DFT results

Calculations on lithium cobalt nitride (Li₅CoN₂) in P6/mmm with r²SCAN yield a volume of 11.0 Å^3/atom. With r²SCAN, we obtain for BaCuP in P63/mmc a D_calc of 5.50 g/cm3, a ΔE vs. competing phases of -59 meV atom⁻¹, an E_coh per atom of 3.99 eV/atom and a density of states at the Fermi level of 0.11 per eV per atom. With PBE, we obtain for sodium manganese oxide (NaMn₃O₆) in P1 a computed Eg of 0.50 eV. With r2SCAN+D4, we obtain for (C₂H₆O)(Cl₂) in Cm a D_calc of 1.46 g/cm3 and a ΔE vs. competing phases of 304 meV atom⁻¹. With r2SCAN+U, we obtain for rubidium iron vanadium oxide (RbFe₂V₂O₈) in P1̄ a highest magnetic moment on any atom of 3.75 μB, a μ_0M_s of 0.00 T and a magnetic energy difference ΔE = E_other − EFM (lowest-energy other order) of -12 meV per magnetic atom. With r2SCAN+U, we obtain for molysite (FeCl₃) in R3̄ a volume of 24.7 Å^3/atom. In the lab, it shows a volume of 23.04 Å³/atom (diffraction). With r²SCAN, we obtain for lithium barium lutetium sulfide (LiBaLuS₃) in Cmcm a volume of 22.9 Å^3/atom. With r²SCAN, we obtain for the W-Re-Ni-Os compound WRe₂Ni₂Os in P2₁/m an E_form of 0.04 eV/atom. With PBE, we obtain for the Sc-Ga compound Sc₃Ga in Pm3̄m a volume of 21.2 Å^3/atom. With r²SCAN, we obtain for tavorite-type Fe(SO₄)(OH) a highest magnetic moment on any atom of 3.93 μB, a μ_0M_s of 0.00 T and a magnetic energy difference ΔE = E_other − EFM (lowest-energy other order) of -107 meV per magnetic atom. Experimentally, Fe(SO4)(OH) (Pnma) has an ordered moment of 4.55 μB (for Fe, 4.2 K, neutron powder diffraction). With PBE, we obtain for the Zr-W-Zn compound ZrWZn in P4̄m2 a total magnetic moment per atom of 0.00 μB/atom. With r²SCAN, we obtain for Sc2O2Se in P-3m1 a total magnetic moment per atom of 0.00 μB/atom. Calculations on tungsten cobalt silicide (WCoSi) in Cmcm with r²SCAN yield a volume of 12.0 Å^3/atom. With r2SCAN+rVV10, we obtain for potassium bismuth titanium oxide (KBiTi₂O₆) in P4mm a total magnetic moment per atom of 0.00 μB/atom. Calculations on RbCrTi3O8 in P1 with r2SCAN+rVV10 yield an E_form of -3.05 eV/atom. Calculations on Na₄VO₄F in P2₁ with PBE yield a volume of 15.6 Å^3/atom. Calculations on TbH2Br in R-3m with r2SCAN+rVV10 yield a bulk elastic modulus of 41 GPa. Calculations on LiDySe2 in R-3m with r2SCAN+rVV10 yield a volume of 22.8 Å^3/atom. With PBE, we obtain for BaCu8P4 in I4/m a D_calc of 6.31 g/cm3, a ΔE vs. competing phases of -22 meV atom⁻¹, an E_coh per atom of 3.69 eV/atom and a density of states at the Fermi level of 0.32 per eV per atom. Calculations on strontium titanium technetium oxide (Sr₃TiTcO₇) in I4mm with r2SCAN+U yield a total magnetic moment per atom of 0.00 μB/atom. With r²SCAN, we obtain for platinum copper antimonide (Pt₅Cu₄Sb) in C2/m a total magnetic moment per atom of 0.00 μB/atom. Calculations on cesium aluminum titanium oxide (CsAlTi₂O₆) in Immm with r²SCAN yield an E_form of -3.13 eV/atom. With rev-vdW-DF2, we obtain for magnesium tin phosphide (MgSn₂P₂) in R3̄m a D_calc of 4.77 g/cm3 and a density of states at the Fermi level of 0.266 per eV per atom. With HSE06, we obtain for bismuth copper sulfide (BiCuS₂) in Cmc2₁ a computed smallest valence-to-conduction band separation at the same k-point of 1.62 eV. Experimentally, BiCuS2 (Pnma) has a band gap of 1.65 eV.